At the r²SCAN level, cubic Ba$_2$ZnSeO$_6$ [Fm$\bar{3}$m, No. 225] (+1.2% biaxial strain in the (001) plane) shows a strain energy of 0.879 meV per atom and an average in-plane stress (tensile positive) of 0.866 GPa. According to PBEsol, tetragonal titanium orthosilicate [I$\bar{4}$, No. 82] (-1.5% biaxial strain in the (001) plane) has a lattice parameter a of 5.495 Å. According to v2-sregTM, zinc telluride has a calculated E$_g$ of 1.63 eV. As measured, it has a band gap of 2.39 eV (2 K). At the r²SCAN level, Ta5Pd2 [I4/mmm] shows an average DOS within approximately ±0.2 eV of the Fermi level of 0.796 states/eV per atom. At the PBEsol+DMFT level, rhombohedral BNT [R3, No. 146] (on the lattice of NaBiHf2O6) shows a max. long-lived d moment (PM state) of 0.000 Bohr magnetons and a largest equal-time local magnetic moment of any d shell of 1.207 Bohr magnetons. At the PET-OMAD-S (machine-learned potential) level, rhombohedral CaIrGaMg [R3m, No. 160] shows a formation energy from the elements of -0.33 eV atom⁻¹. At the MACE-MPA-0 (machine-learned potential) level, rhombohedral Y$_2$PtAl$_3$ [R$\bar{3}$m, No. 166] shows a minimum optical phonon frequency ω$_{min}$ at the Γ point (imaginary modes negative) of 84.97 cm-1. According to PBEsol, tetragonal TaNb$_2$W$_3$ [P4/mmm, No. 123] has an average DOS within approximately ±0.2 eV of the Fermi level of 0.665 states/eV per atom, a ħω_p (directional average) of 8.048 eV, an unscreened plasma energy in the basal plane of 8.241 eV, a bare c-axis plasma frequency ω$_p$,c of 7.648 eV, a direction-averaged resistivity scaling figure of merit (ρ$_{0λ}$) of 6.846 10⁻¹⁶ Ω m² and a resistivity–mean free path product in the basal plane of 6.592 10⁻¹⁶ Ω m². According to r2SCAN+rVV10, orthorhombic MnPtNi$_4$ [Cmmm, No. 65] (-1.5% uniaxial strain along [100]) has an average DOS within approximately ±0.2 eV of the Fermi level of 0.716 states/eV per atom, a spin polarisation in the vicinity of the Fermi level of -49.83 % and a largest atomic spin magnetic moment of 3.777 Bohr magnetons. At the PET-OMAD-S (machine-learned potential) level, Li2PbGeSe2S2 [Fmm2] shows a minimum optical phonon frequency ω$_{min}$ at the Γ point (imaginary modes negative) of 10.34 cm-1. At the PET-OMat-S (machine-learned potential) level, orthorhombic Y$_2$Rh$_2$PbSi [Imma, No. 74] shows a formation energy from the elements of -0.73 eV atom⁻¹. According to PET-OMat-S (machine-learned potential), orthorhombic InAl$_2$NP$_2$ [Imm2, No. 44] has a minimum optical phonon frequency ω$_{min}$ at the Γ point (imaginary modes negative) of 117.3 cm-1, a lattice thermal conductivity at room temperature, averaged over x, y and z of 22.21 W/m-K and a lattice thermal conductivity (κ$_{xx}$ + κ$_{yy}$ + κ$_{zz}$)/3 at room temperature with one isotope per element of 22.27 W/m-K.